Computed values

Crystal	Symmetry	System	Theory	Remark	Result	expt.
CuAl3P2Se2	P-4m2, #115	-	r²SCAN	-	ΔH_f -0.75 eV per atom	-
Cs2CuNiCl6	P-3m1, #164	on the lattice of Rb2CuNiCl6	HSE	-	net magnetic moment μ 0.30 μB/atom	-
Pd6Si	P4/mmm, #123	at 6 GPa	r²SCAN+SOC	-	D(E) averaged from about 0.2 eV below to about 0.2 eV above E_F 0.477 states/eV per atom	-
2H-CuAlO2	P63/mmc, #194	+2.4% uniaxial strain along [11-20]	r²SCAN+D3(BJ)	doubtful	m_h* (harmonic average over directions) 7.733 m_e	unstrained CuAlO2 (delafossite 3R, R-3m): hole mass 0.6 m_e (single crystal, in the basal plane, 300 K, ARPES)
ZrPd5Ga	P4/mmm, #123	-	SG4	-	bulk modulus 176 GPa	-
Al4N2PSb	Amm2, #38	-	PET-MAD-S 1.6 (machine-learned potential)	doubtful: it relaxed to a cell whose proportions differ from the given one's by over 8%	shear modulus (VRH average) 52.70 GPa; Young's modulus E in the Hill approximation 134.9 GPa; Poisson's ratio (Hill) 0.280; longitudinal wave speed c_L in a polycrystal 6.787 km s⁻¹; transverse sound velocity v_t of the polycrystalline aggregate 3.755 km s⁻¹; Debye characteristic temperature from elastic data 494.0 K	-
Sc4BiSe3	Pmmm	-	LDA	doubtful: it includes the strain energy of another functional's geometry	ΔH_f -1.48 eV per atom	-
Y3Ru4Sb	R-3m, #166	-	SevenNet-0 (machine-learned potential)	-	C44 33.44 GPa; Poisson's ratio (Hill) 0.385; longitudinal wave speed c_L in a polycrystal 4.480 km s⁻¹; transverse sound velocity v_t of the polycrystalline aggregate 1.935 km s⁻¹; Debye characteristic temperature from elastic data 244.2 K	-
BaSrFe2O6	P4/mmm, #123	spins parallel	GGA-PBEsol	-	net magnetic moment μ 0.68 μB/atom	-
Sc3TaCo4	P4/mmm, #123	+2% biaxial strain in the (001) plane, other dimensions held	OFR2	-	D(E) averaged from about 0.2 eV below to about 0.2 eV above E_F 0.949 states/eV per atom	-
AlB2-type CrB2	-	-	PBEsol+DMFT	-	maximum dynamically screened moment of a d shell in the paramagnetic state 1.031 Bohr magnetons; largest instantaneous d-shell magnetic moment 2.139 Bohr magnetons; m*/m_band 2.528	-
Zr2FeAs2	P63/mmc, #194	-	optB88-vdW+SOC	-	D(E) averaged from about 0.2 eV below to about 0.2 eV above E_F 0.564 states/eV per atom	-
delta-GaSe	P63mc	-	r²SCAN+D3(BJ)	-	bulk modulus 31 GPa	GaSe (P-6m2): bulk modulus 35.5 GPa (synchrotron X-ray diffraction in a diamond anvil cell)
In5Te6	C2/m, #12	-	r²SCAN+rVV10+SOC	-	ΔH_f -0.40 eV per atom	-
Ti3MoCu3	R3m, #160	-	EAM (force field)	-	shear modulus (VRH average) 31.53 GPa; Young's modulus E in the Hill approximation 86.28 GPa; C11 162.3 GPa; C12 79.89 GPa; C13 75.52 GPa; C33 199.4 GPa	-
Zr4Ni4Si3Ge	Pm, #6	-	PET-OMat-S (machine-learned potential)	-	shear modulus (VRH average) 74.59 GPa; Young's modulus E in the Hill approximation 193.1 GPa; Poisson's ratio (Hill) 0.294; longitudinal wave speed c_L in a polycrystal 6.093 km s⁻¹; transverse sound velocity v_t of the polycrystalline aggregate 3.289 km s⁻¹; Debye characteristic temperature from elastic data 441.4 K	-